First-principles data

compound, symmetry, theory, result, expt.
RbSnBr3 (rubidium tin bromide), Pnma, hybrid DFT (HSE06), calculated min. direct gap 1.60 eV; calculated band gap including spin-orbit coupling 1.37 eV, -
CuZnGeO4, Pccm, DFT (r2SCAN), calculated min. direct gap 1.53 eV, -
BiSeI, Pnma, hybrid DFT (HSE06), calculated min. direct gap 2.19 eV, "BiSeI (Pnma): smallest direct gap 1.39 eV (film, room-temperature photoluminescence peak)"
Al1 F3 He1, Fd-3m, hybrid DFT (HSE06), calculated min. direct gap 11.77 eV, -
La2 Li1 O6 Sb1, P2_1/c, hybrid DFT (HSE06), calculated min. direct gap 6.35 eV; density 6.47 g/cc; energy relative to the most stable decomposition products -4 meV/atom, -
Cs2TiI6, Fm-3m, HSEsol, calculated min. direct gap 1.81 eV; calculated band gap including spin-orbit coupling 1.61 eV; density 4.82 g/cc; energy relative to the most stable decomposition products -53 meV/atom, "optical gap 1.02 eV (powder, indirect optical onset)"
KInTe2, I4/mcm, hybrid DFT (HSE06), calculated min. direct gap 1.99 eV, -
Cs2 In1 K1 P2, Ibam, hybrid DFT (HSE06), calculated min. direct gap 1.70 eV; density 3.80 g/cc; energy relative to the most stable decomposition products -34 meV/atom, -
F1 O2 Sb1 Zn1, P2_1, HSE06+D3, calculated min. direct gap 4.29 eV; density 5.15 g/cc; energy relative to the most stable decomposition products 73 meV/atom, -
Tl3SbS3, R3m, HSEsol, calculated min. direct gap 1.87 eV; density 7.19 g/cc; energy relative to the most stable decomposition products -2 meV/atom, -
B1 Ba1 Lu1 O4, P-6, hybrid DFT (HSE06), calculated min. direct gap 5.34 eV, -
Bi2 Cs1 Li1 S4, Cmcm, DFT-PBE, calculated min. direct gap 1.13 eV, -
Cd1 O6 Sr2 U1, P2_1/c, hybrid DFT (HSE06), calculated min. direct gap 3.88 eV; density 6.91 g/cc, -
In1 Lu3 S6, Fdd2, hybrid DFT (HSE06), calculated min. direct gap 2.49 eV, -
Bi2O3 (bismuth(III) oxide), P4_2/mnm, hybrid DFT (HSE06), calculated min. direct gap 1.81 eV, "Bi2O3 (β, tetragonal, P-421c): band gap 2.58 eV"
F6 Mn1 Th1, Fm-3m, r²SCAN+U, calculated min. direct gap 4.64 eV, -